First-principles data

Q: What does r2SCAN give for inverse trirutile Mn₂TeO₆ in P4₂/mnm?
A: The net magnetization is 0.89 μ_B/atom.

Task: estimate the PBE+U result for GdCu₂Sn₂ in P4/nmm.
Answer: net magnetization 0.00 μ_B/atom

Task: estimate the AM05 result for Fe₂CoPt₃Ni₂ in Pmm2 (+6.75% shear strain between [001] and [010]).
Answer: net magnetization 1.29 μ_B/atom

When MnFeAl2 (alloy, Pm-3m) is measured, the saturation moment per atom is 0.44 μB (2 K, SQUID).
Task: estimate the PBE result for MnFeAl₂ in P4/mmm.
Answer: net magnetization 0.65 μ_B/atom

Q: What does rSCAN give for WVO4 in Pmn21 (+3% biaxial strain in the (010) plane, other dimensions held)?
A: The net magnetization is 0.35 μ_B/atom.

Task: estimate the PBEsol result for Sr₃HfMn₂O₉ in P4mm.
Answer: net magnetization 0.00 μ_B/atom

Task: estimate the PBEsol result for CrAu₄ in I4/m.
Answer: net magnetization 0.76 μ_B/atom

Task: estimate the r2SCAN result for Mn₄GaAlO₇ in P6₃/mmc.
Answer: net magnetization 0.00 μ_B/atom

Q: What does LDA give for Cs₂CoS₂ in Ibam?
A: The net magnetization is 0.60 μ_B/atom.

Task: estimate the r2SCAN result for KTiSe₂ in R3m (-4.5% biaxial strain in the (0001) plane, other dimensions held).
Answer: net magnetization 0.22 μ_B/atom

Q: What does PBE give for Fe₄O₅ in Cmcm (remark: not the ground state)?
A: The net magnetization is 1.89 μ_B/atom.

Q: What does r2SCAN give for CaCoCO₄ in Ccc2?
A: The net magnetization is 0.00 μ_B/atom.

Task: estimate the LDA result for Ba2FeNbO6 in P4/mmm (started as Amm2).
Answer: net magnetization 0.40 μ_B/atom

Task: estimate the PBE result for VMoSTe₃ in P3m1 (on the lattice of WMoSTe3).
Answer: net magnetization 0.16 μ_B/atom

Task: estimate the PBE result for MnCuGa₂ in P4/mmm.
Answer: net magnetization 0.60 μ_B/atom

As measured, Fe0.25Ni0.75 (Pm-3m) has a saturation moment per atom of 1.22 μB (single crystal, 300 K, atomically ordered, volume magnetization).
Q: What does LDA give for Ni₃Fe in R3̄m?
A: The net magnetization is 1.00 μ_B/atom.

Q: What does PBE give for Cs₂LiVP₂ in Ibam?
A: The net magnetization is 0.17 μ_B/atom.

Q: What does PBEsol give for Fe2TaNbO8 in Imm2 (remark: not the ground state)?
A: The net magnetization is 0.83 μ_B/atom.

Q: What does LDA give for Mn₂AlBi₃ in P6̄m2 (at 9 GPa)?
A: The net magnetization is 0.84 μ_B/atom.

Task: estimate the PBEsol result for CaCoOSe in Cmcm.
Answer: net magnetization 0.41 μ_B/atom

Task: estimate the LDA result for Ba₂MnFeO₆ in P4/mmm (+3% biaxial strain in the (001) plane).
Answer: net magnetization 0.66 μ_B/atom

Task: estimate the PBE result for Sr₂HgCrS₄ in P4/mmm (+1.5% shear strain between [001] and [100]).
Answer: net magnetization 0.00 μ_B/atom

Task: estimate the LDA result for CdMnZnS₃ in Imm2 (remark: not the ground state).
Answer: net magnetization 0.83 μ_B/atom

Q: What does revTPSS give for Fe₄Co₅Ni in P4/mmm?
A: The net magnetization is 2.05 μ_B/atom.

Q: What does PBE give for TiBiFe₂O₆ in R3 (+1.5% biaxial strain in the (0001) plane)?
A: The net magnetization is 0.01 μ_B/atom.

Q: What does r2SCAN give for Co₃Ni₃Cd₂N₂ in Pmmm (+1.5% uniaxial strain along [100])?
A: The net magnetization is 0.48 μ_B/atom.

Task: estimate the LAK result for Sr2TiFeO6 in Fm-3m (on the lattice of Sr2HfFeO6).
Answer: net magnetization 0.40 μ_B/atom

Task: estimate the r2SCAN result for MnZrO3 in R-3 (on the lattice of MnTiO3).
Answer: net magnetization 0.00 μ_B/atom

Task: estimate the PBE+U result for CuO₂ in Fd3̄m (at 2 GPa).
Answer: net magnetization 0.34 μ_B/atom

Task: estimate the PBEsol result for KFeS2 in C2/c.
Answer: net magnetization 0.00 μ_B/atom

Task: estimate the PBEsol result for La₃FeAl₂O₉ in P4/mmm (-2% uniaxial strain along [001]).
Answer: net magnetization 0.16 μ_B/atom

Q: What does PBEsol give for ordered Zr₀.₅Ti₀.₅Se₂ in P4/mmm?
A: The net magnetization is 0.09 μ_B/atom.